Computed values

Q: What does SCAN give for chalcopyrite silver indium disulfide (I4̄2d)?
A: The calculated lowest direct bandgap is 0.734 eV.
As measured, AgInS2 (I-42d) has a band gap of 1.87 eV (300 K).

Q: What does PET-OMat-S (machine-learned potential) give for Ag2 Al4 Mo1 Nb1 (P4̄m2)?
A: The formation energy is -0.07 eV atom⁻¹.

Q: What does DFT-r2SCAN give for Hg5 Ir2 (C2/m)?
A: The formation energy is 0.27 eV atom⁻¹.

Q: What does DFT-PBEsol give for Ni1 Si1 Zr1 (P4/nmm)?
A: The K_0 is 169 GPa.

Task: estimate the PET-OMat-S (machine-learned potential) result for Al2 In1 N3 (P3m1) (+1% strain applied along the [0001] axis).
Answer: κ_l,avg (300 K) 69.62 W m⁻¹ K⁻¹, phonon thermal conductivity perpendicular to the c-axis at 300 K 83.99 W m⁻¹ K⁻¹, c-axis lattice thermal conductivity at 300 K 40.88 W m⁻¹ K⁻¹ and mean phonon thermal conductivity κ_ph at 300 K, excluding phonon-isotope scattering 70.06 W m⁻¹ K⁻¹

Q: What does SCAN give for As4 Cd1 Li4 Mg2 Zn1 (I4̄2m)?
A: The formation energy is -0.70 eV atom⁻¹.

Q: What does DFT-HSE06 give for ordered ZnS₀.₆Te₀.₄ (C2)?
A: The lowest optical phonon frequency at Γ (imaginary shown as negative) is 75.18 cm-1.

Task: estimate the PET-OMat-S (machine-learned potential) result for MoGaO4 (I41md).
Answer: K_0 198 GPa

Q: What does DFT-PBEsol give for In4GaAsBi4 (Imm2)?
A: The K_0 is 40 GPa.

Task: estimate the DFT-HSE06 result for Bi1 In1 Na2 Te4 (P2/m).
Answer: calculated lowest direct bandgap 0.977 eV

Q: What does DFT-PBEsol give for Al1 In1 N8 Sc6 (R3m)?
A: The calculated VBM–CBM gap is 0.27 eV.

Task: estimate the BLYP result for Ag4 Pd1 Sc1 (F4̄3m).
Answer: mean atomic volume 19.9 Å3/atom

Q: What does DFT-r2SCAN give for K2TaNbO6 (R3m)?
A: The mean atomic volume is 12.9 Å3/atom.

Q: What does DFT-r2SCAN give for Hf2 Ru1 Zr1 (P4mm)?
A: The DOS near E_F (about ±0.2 eV) is 0.988 states/eV per atom, the average electron speed at the Fermi level is 3.604 10⁵ m/s, the direction-averaged ω_p is 4.473 eV, the Drude ħω_p (ab-plane component) is 4.848 eV, the c-axis Drude plasma frequency is 3.611 eV and the direction-averaged resistivity scaling figure of merit (ρ_0λ) is 10.54 10⁻¹⁶ Ω m².

Q: What does DFT (LDA) give for Sc2AsO2 (I4/mmm)?
A: The formation energy is -2.87 eV atom⁻¹.

Q: What does M11-L give for Hf2 N2 Ti1 (R3m)?
A: The DOS near E_F (about ±0.2 eV) is 0.550 states/eV per atom.

Task: estimate the DFT-PBEsol result for ZrZnIn (P63/mmc) (remark: without LO-TO splitting).
Answer: maximum zone-center phonon frequency (no LO-TO splitting) 199 cm-1

Q: What does HISS give for Cu5Si (P-62m) (-2% uniaxial strain along [11-20])?
A: The mean atomic volume is 11.9 Å3/atom.

Task: estimate the HISS result for C1 In1 Sc2 (R3̄m).
Answer: DOS near E_F (about ±0.2 eV) 0.173 states/eV per atom and average electron speed at the Fermi level 7.503 10⁵ m/s

Task: estimate the DFT-HSE06 result for Li1 O1 Rb1 (F4̄3m).
Answer: calculated lowest direct bandgap 3.631 eV and median of the optical transition energies 8.352 eV

Q: What does DFT-PBEsol give for BaCaOTe (P63mc)?
A: The orientationally averaged effective hole mass (harmonic average) is 0.839 m_e, the polycrystalline shear modulus in the Voigt-Reuss-Hill approximation is 15.62 GPa, the Young's modulus (Voigt–Reuss–Hill average) is 41.51 GPa, the C11 is 55.02 GPa and the C12 is 31.65 GPa.

Task: estimate the DFT-r2SCAN result for Br3 Ca3 Sb1 (Pm3̄m).
Answer: formation energy -2.02 eV atom⁻¹

Task: estimate the DFT-HSE06 result for Lu10CuAu (I4/mmm) (+2.4% uniaxial strain along [001]).
Answer: mean atomic volume 28.1 Å3/atom

Q: What does DFT-HSE06 give for MoNi (Pmma) (on the lattice of MoIr)?
A: The calculated VBM–CBM gap is 0.00 eV.